Q: What does DFT-r2SCAN give for a Cd atom occupying an Au lattice site in AuAg [P-6m2] (12.5% Cd-doped)?
A: The unit cell dimension a is 2.905 angstrom, the c is 4.804 angstrom, the average distance from the impurity site to the 12 nearest atoms is 2.925 angstrom and the ΔV/V (per-atom volumes) is 0.903 %.

Task: estimate the DFT-r2SCAN result for Co substituting for Ir in Ba2Ir3O9 [I23] (1 in 6).
Answer: unit cell dimension a 9.384 angstrom, average distance from the impurity site to the 6 nearest atoms 1.906 angstrom and ΔV/V (per-atom volumes) -2.132 %

Q: What does DFT-r2SCAN give for Ge substituting for As (site 1 of 2) in Be2Si2PAs3 [C2] (6.67% Ge)?
A: The unit cell dimension a is 11.72 angstrom, the unit cell dimension b is 5.297 angstrom, the c is 5.276 angstrom, the average distance from the impurity site to the 4 nearest atoms is 2.325 angstrom and the ΔV/V (per-atom volumes) is 0.124 %.

Task: estimate the DFT-PBEsol result for W2MoAl3N6 [P3m1].
Answer: unit cell dimension a 3.004 angstrom and c 16.98 angstrom

Task: estimate the DFT-r2SCAN result for CeNi9Si2 [I41/amd].
Answer: unit cell dimension a 9.700 angstrom and c 6.131 angstrom

Q: What does DFT-r2SCAN give for a Ga atom occupying a Zn lattice site in BaNi3Zn2 [P6/mmm] (8.33% Ga-doped)?
A: The unit cell dimension a is 5.432 angstrom, the c is 3.805 angstrom, the average distance from the impurity site to the 6 nearest atoms is 2.449 angstrom and the ΔV/V (per-atom volumes) is 0.153 %.

Q: What does DFT-r2SCAN give for a Sn atom occupying a Sb lattice site in CrSbSe3 [Pnma] (1 out of 8)?
A: The unit cell dimension a is 9.390 angstrom, the unit cell dimension b is 3.819 angstrom, the c is 13.48 angstrom, the average distance from the impurity site to the 6 nearest atoms is 2.995 angstrom and the ΔV/V (per-atom volumes) is -0.309 %.

Q: What does DFT-r2SCAN give for TiSn3S4Te4 [Cm]?
A: The unit cell dimension a is 13.41 angstrom, the unit cell dimension b is 7.795 angstrom and the c is 7.724 angstrom.

Task: estimate the DFT-r2SCAN result for a Pb atom occupying a Pt lattice site in damiaoite (PtIn2) (1 out of 8).
Answer: unit cell dimension a 6.497 angstrom, average distance from the impurity site to the 8 nearest atoms 3.046 angstrom and ΔV/V (per-atom volumes) 4.064 %

Task: estimate the DFT-r2SCAN result for Co2B [I4/mcm].
Answer: unit cell dimension a 4.920 angstrom and c 4.260 angstrom
Measurements on it find a = 5.02, c = 4.22 Å (tetragonal CuAl2-type).

Q: What does DFT-HSE06 give for Cd6SeTe5 [P1]?
A: The unit cell dimension a is 4.590 angstrom, the unit cell dimension b is 7.511 angstrom and the c is 12.14 angstrom.

Q: What does DFT-r2SCAN give for a Ni atom occupying a Pd lattice site (site 3 of 3) in Pt3Pd5 [R-3m] (1 out of 20)?
A: The unit cell dimension a is 5.528 angstrom, the c is 13.58 angstrom, the average distance from the impurity site to the 12 nearest atoms is 2.729 angstrom and the ΔV/V (per-atom volumes) is -0.322 %.